Within r2SCAN meta-GGA, Cd substituting for Mg in MgTiGa2 [P4/mmm] (1 in 8) is found to have an energy of substitution of 0.44 eV.

Within r2SCAN meta-GGA, a neutral Zn-on-Ga antisite in Zn3GaAlN4 [Cc] (36-atom cell, from the pure elements) is found to have an energy of formation of 1.99 eV.

Experiment gives CaSnO3 (Pnma) a volume of 12.42 Å³/atom (diffraction). calcium metastannate [No. 62] was studied in r²SCAN+rVV10, where its V/N equals 12.3 Å³/atom.

Within DFT-LDA, CsRbGeCl3Br [No. 38] (remark: doubtful: it includes the strain energy of another functional's geometry) is found to have a heat of formation of -1.79 eV per atom.

Nitrogen at the carbon position (next to 4 Si) in ordered Ge1.5Si5.5C [No. 1] (site fraction 1/4) was studied in GFN1-xTB (tight binding), where its density of states N(E) averaged over approximately E_F ± 0.4 eV equals 0.175 states/eV per atom.

Within r2SCAN meta-GGA, lanthanum at the barium position (12-fold site) in tI32-BaGe3 (site fraction 1/8) is found to have an energy of substitution of -0.54 eV.

A (110) film of TiNbMnRu (about 9 Å thick) was studied in r2SCAN meta-GGA, where its work function Φ equals 4.56 eV.

The (010) surface of Zr2Co2Al [Immm] (7.8 Å film) was studied in r²SCAN+rVV10, where its surface formation energy equals 2.41 J m⁻².

Within r2SCAN meta-GGA, Cd2Hg4Se3S3 [P1] is found to have a V/N of 27.6 Å³/atom.

As substituting for Si (9-fold site) in Y3Pt2Si3 [Cmcm] (1 in 18) was studied in HSE06 hybrid DFT, where its density of states N(E) averaged over approximately E_F ± 0.4 eV equals 0.250 states/eV per atom.

VFeRh14 [No. 123] was studied in r2SCAN meta-GGA, where its density of states N(E) averaged over approximately E_F ± 0.4 eV equals 1.079 states/eV per atom, its electron spin polarization in an energy window around E_F equals 1.93 % and its maximum site-projected spin moment equals 3.307 μ_B.

Within DFT (PBEsol), ruthenium at the cobalt position (12-fold site) in Co2Al5 [No. 194] (site fraction 1/8) is found to have a density of states N(E) averaged over approximately E_F ± 0.4 eV of 0.358 states/eV per atom.

a RhPt3In(001) slab [No. 63] (t_film = 5.9 Å) was studied in r2SCAN meta-GGA, where its ⟨d_NN⟩ equals 2.734 Å, its vertical distance between the film's topmost and bottommost nuclei equals 4.413 Å and its minimum interatomic distance equals 2.705 Å.

Within DFT-LDA, Sn3Ge2Si [No. 8] (remark: doubtful: it includes the strain energy of another functional's geometry) is found to have a heat of formation of 0.06 eV per atom.

A neutral H interstitial in In3GaN2As2 [Cm] (48-atom cell, from the pure elements) was studied in r2SCAN meta-GGA, where its energy of formation equals 0.12 eV.

Within r2SCAN meta-GGA, Ga3Al2As3Sb2 [No. 8] (remark: doubtful) is found to have an effective mass of electrons of 0.08 m_e.